DFT results

Formula; Symmetry; Case; experiment; Theory; Remark; Result
Os3Ag/Os(0001) under −1% strain at 300 °C and 1000 Pa; -; -; -; our DFT code (PBE); -; "E_exch with layer 2 (minimum) 2.06 eV; forward barrier of the O + H step 1.85 eV; OH + H activation energy (Ea) 1.10 eV; log₁₀(t_clean/s) 2.54"
TaC on 1.8 nm HfO2 and 0.5 nm SiO2, oxygen plane with 1 C and 2 N, contact plane with 3 Hf and 1 W; -; -; -; our DFT code (PBE); -; "Vth -0.0115 V; log₁₀ of the gate current density Jg -1.40 A/cm²; channel sheet charge density 13.7 10¹²/cm²; EWF 4.18 eV; interfacial separation energy 7.72 J/m^2"
La2GaAlO6; R-3; -; -; DFT (r2SCAN); -; low-frequency dielectric constant 27.7
trigonal RuCo2Zr3Sb3; P3m1, trigonal; -; -; DFT (r2SCAN); -; formation energy from the elements -0.72 eV/atom
Ge: the Ge(001) surface with 3 P and 3 H added, structure a2b51d; -; -; -; our DFT code (PBEsol); -; energy referenced to the starting point 0.47 eV
Na3AsS4; P-421c; ion: Na, by: vacancy, directions: 3; -; PBEsol (on a learned potential's structures, which DFT didn't relax again where its forces were small, with any size correction from that potential's own relaxations); -; Em (Na vacancy, 3D) 0.05 eV
AuGaO2; R-3m; -; -; r²SCAN+rVV10; -; net spin moment 0.00 μB/atom
rhombohedral InLuO3; R-3, rhombohedral; -; -; DFT (PBEsol); -; net spin moment 0.00 μB/atom
trigonal LaLi3P2; P-3m1, trigonal; face: (0 0 1); -; r²SCAN, with faces that a learned potential relaxed and DFT didn't; -; 5 nm particle formation energy from slabs optimized with a machine learning potential rather than DFT -1.034 eV/atom
MgI; P-3m1; -; -; rev-vdW-DF2; -; formation energy from the elements -0.65 eV/atom
CuAlO2 grown in a hydrogen ambient (10^−0.5 bar, 1100 °C, anion share 0.6, Cu share 0) with Mg at a doping level of 10^17.6 cm⁻³ and given a post-growth anneal at 550 °C; -; -; -; VASP (PBEsol); hydrogen from H2 or its compound with the anion, whichever gives it the lower chemical potential; "common logarithm of the compensating charge per cubic centimetre 15.28; supersaturation expressed as a chemical potential difference -1.34 eV"
orthorhombic Ba2Ge; Pnma, orthorhombic; -; -; DFT (r2SCAN); -; formation energy from the elements -0.64 eV/atom
tetragonal Rh2LaAs2; P4/nmm, tetragonal; -; -; r²SCAN+rVV10; -; "theoretical density 8.91 g/cc; E_hull (compound itself excluded from the hull) -17 meV/atom; energy of cohesion 5.48 eV/atom; density of states at the Fermi energy 0.52 per eV per atom"
BaPdAl; I41md; -; -; DFT (r2SCAN); -; formation energy from the elements -0.52 eV/atom
cubic CaSiO3 perovskite; -; -; CaSiO3 (P-1): volume = 13.36 Å³/atom (diffraction); r²SCAN+rVV10; -; volume 9.1 Å3/atom
PtTe2; P-3m1; -; -; r²SCAN+rVV10; -; net spin moment 0.00 μB/atom
Ge solute in (001)-oriented Si in contact with H at Δμ = −0.38 eV; -; -; -; our DFT code (LDA); -; "surface free energy γs 0.690 J/m^2; threshold chemical potential for clearing -1.05 eV; distance from a phase boundary 0.18 eV"
orthorhombic CuSe2; -; (010) surface plane; -; DFT (r2SCAN); -; workfunction 5.20 eV
monoclinic V2Mg2O7; C2/m, monoclinic; -; -; hybrid DFT (HSE06); -; computed band gap 4.00 eV
orthorhombic InBa2SbTe5; Cmc2_1, orthorhombic; -; -; hybrid DFT (HSE06); -; computed band gap 1.18 eV
CdTe: CdTe with 1 In and 1 P added, and 1 Cd and 2 Te removed, in charge state −2, structure 083f0c; -; -; -; our DFT code (PBEsol); -; energy referenced to the starting point 0.00 eV
trigonal TlAs2O6; P-31m, trigonal; -; -; DFT (r2SCAN); -; formation energy from the elements -1.24 eV/atom
hexagonal AuMg3; P6_3/mmc, hexagonal; (20-23) surface plane; -; DFT (r2SCAN); -; E_surf 0.98 J/m^2
WSe2 containing 10^19.7 Ta atoms/cm³, grown at 1100 °C and anion richness 0.3 (0 = anion-poor, 1 = anion-rich); -; -; -; HSE06 with charged-cell correction; -; EA − EV 0.151 eV